LaMgHfAs₃ (P2₁/m) by PBEsol -> ⟨d_NN⟩ (Mg site, 8-fold coordination) 2.844 Å
In₄BAs₃Sb₂ (Cm) by SG4 -> mean atomic volume 26.8 Å^3/atom
cubic SrVO₃ (Pm3̄m) by LDA -> DOS near E_F (about ±0.2 eV) 0.320 states/eV per atom, spin polarization near the Fermi level 6.24 %
SnGeO₃ (R3̄) by r²SCAN-L -> hole effective mass (harmonic mean over directions) 0.533 mₑ
Ti₃Ru₂Cu (P3̄m1) by PBEsol -> ΔH_f -0.50 eV atom⁻¹
Ti₁₂Cu₃Ni (I4/mmm) by r2SCAN -> a 5.787 Å, c-axis length 14.86 Å, crystallographic density D_x 5.496 g/cm^3, mean NN distance 2.708 Å
Ba₂UP₂O₁₀ (C2/m), +2.25% biaxial (100) strain at constant perpendicular cell length by DD-PBE0 -> calculated E_g^dir 6.287 eV
AgLuS₂ (R3̄m) by PBEsol -> calculated band gap E_g 1.84 eV
W₃VS₆Se₂ (P3m1), under 4 GPa pressure by HSE03 -> largest single-site spin moment (m_max) 0.946 μ_B
La₃GeS₂ (C2/m), Immm-ordered by r2SCAN -> a 7.388 Å, length of lattice vector b 12.75 Å, c-axis length 4.291 Å, crystallographic density D_x 5.584 g/cm^3, mean NN distance 3.008 Å
BaSiS₃ (C2/m), in the BaSiSe₃ lattice by PBEsol+D3(BJ) -> electron effective mass m* 0.73 mₑ
Ga₄Al₂As₃Bi₃ (P3m1) by SG4 -> calculated band gap E_g 0.00 eV
C₄H₅N₂O₃P (P2₁/c), under 2 GPa pressure by AK13 -> electron effective mass m* 3.96 mₑ
Ti₂TaSe₂Te₄ (P3m1) by r²SCAN+rVV10 -> crystallographic density D_x 6.554 g/cm^3, mean NN distance 2.721 Å, a 3.638 Å, c-axis length 20.89 Å, ⟨d_NN⟩ (Ta site, 6-fold coordination) 2.787 Å
CoB (P6̄m2) by r2SCAN -> DOS near E_F (about ±0.2 eV) 0.400 states/eV per atom, average Fermi velocity 2.259 10⁵ m/s
Li₂AgF₃ (P3̄m1), under 1.5 GPa pressure by r2SCAN -> mean atomic volume 9.7 Å^3/atom
Ag₂Fe₂TiSe₆ (P3̄1m) by MACE-MPA-0 (machine-learned potential) (remark: doubtful: it relaxed to a cell whose proportions differ from the given one's by over 8%) -> lowest Γ-point phonon frequency excluding acoustic modes (imaginary reported as negative) -43.32 cm-1
YLuH₂O₂S₂ (Pm), biaxially strained by -1.2% in the (001) plane by HSE06 -> strong-absorption onset (α = 10 μm⁻¹) 4.611 eV, reflectance at 589 nm 14.18 %, real refractive index (589 nm) 2.208, imaginary refractive index (589 nm) 0.000, real refractive index (193 nm) 2.611, imaginary refractive index (193 nm) 1.149
SnGe₃Se₃Te (Pm) by rev-vdW-DF2 -> hole effective mass (harmonic mean over directions) 0.344 mₑ
H₄MnAs₃NS₆ (R3) by HSE06 -> a 9.281 Å, c-axis length 11.36 Å, crystallographic density D_x 2.882 g/cm^3, mean NN distance 1.843 Å; vs measured: a = 9.187, c = 10.854 Å (93 K, diffraction)
Ta3Cr2Mo4 (P-3m1), +1.5% uniaxial strain along [1-100] by HSE06 -> calculated band gap E_g 0.00 eV
BaIrPtO6 (P312), +1% biaxial strain in the (0001) plane, other dimensions held by M06-SX -> calculated band gap E_g 1.48 eV
Ru₂AgCu₄ (R3m), +2.25% biaxial (0001) strain at constant perpendicular cell length by r2SCAN -> DOS near E_F (about ±0.2 eV) 0.842 states/eV per atom, ΔE vs. the undeformed cell 18.04 meV atom⁻¹, mean in-plane normal stress in the tension-positive convention 9.405 GPa
CdCu3O4 (Pm-3n) by PBEsol -> ΔH_f -0.72 eV atom⁻¹
Sb₄S₃Se₃, freestanding sheet, strained +4% along both in-plane axes by r2SCAN -> mean NN distance 2.548 Å, thickness between the outermost atoms 6.703 Å, minimum first-shell distance around Se 2.639 Å, longest Se–X distance (X = first-shell neighbor) 2.917 Å
ZrW3Si2 (Fmm2), on the lattice of ZrTa3Si2 by SOGGA11 -> calculated band gap E_g 0.00 eV
CuAlTe₂ (I4̄2d), biaxially strained by -3% in the (001) plane by PBEsol -> hole effective mass (harmonic mean over directions) 0.234 mₑ, ΔE vs. the undeformed cell 11.54 meV atom⁻¹, mean in-plane normal stress in the tension-positive convention -2.329 GPa
Pt₃SSe₅ (P31m), ε_[112̄0] = +0.5%, uniaxial by r²SCAN+D3(BJ) -> mean atomic volume 20.6 Å^3/atom
rock-salt NiO, ↑↓↑↓ spin stacking of (111) planes by PBEsol -> mean atomic volume 8.7 Å^3/atom; vs measured: NiO (Fm-3m): volume = 9.11 Å³/atom (diffraction)
Mo₃Co₄Sn₂ (P3̄m1) by PET-OMat-S (machine-learned potential) -> lowest Γ-point phonon frequency excluding acoustic modes (imaginary reported as negative) 74.90 cm-1
Pb₅CdSe₃Te₃ (P3m1) by GFN1-xTB (tight binding) -> lowest Γ-point phonon frequency excluding acoustic modes (imaginary reported as negative) 34.19 cm-1
SrFeAlSe₄ (P4/nbm), under 2 GPa pressure by PET-OMat-S (machine-learned potential) -> mean atomic volume 25.7 Å^3/atom